magnesium germanium nitride (space group P-6m2) by DFT-LDA => E_form 0.47 eV atom⁻¹
TiVO4 (space group P2_1/c) by r²SCAN => magnetization M 0.17 μ_B/atom
TiNi (space group Pmma), at 9 GPa by WC => D(E) averaged from about 0.4 eV below to about 0.4 eV above EF 1.020 states/eV per atom
Li2MgIn (space group Fm-3m) by GGA-PBEsol => E_form -0.26 eV atom⁻¹
Si4C3Ge (space group P-4m2) by r²SCAN => D(E) averaged from about 0.2 eV below to about 0.2 eV above EF 0.170 states/eV per atom
WMoO6 (space group I4/mmm), 7.5 GPa by GGA-PBEsol (remark: doubtful: the gap is so narrow that the bands may be inverted) => hole effective mass (harmonic mean over directions) 1.772 m0
Mn3FeSi4 (space group R3), sheared by +3% between the [0001] and [11-20] axes by GGA-PBE => D(E) averaged from about 0.2 eV below to about 0.2 eV above EF 0.992 states/eV per atom
platinum disulphide (space group P-3m1) by PBE+D3(BJ) => cell volume per atom 17.3 Å³ per atom; vs lab value: volume = 18.26 Å³/atom (diffraction)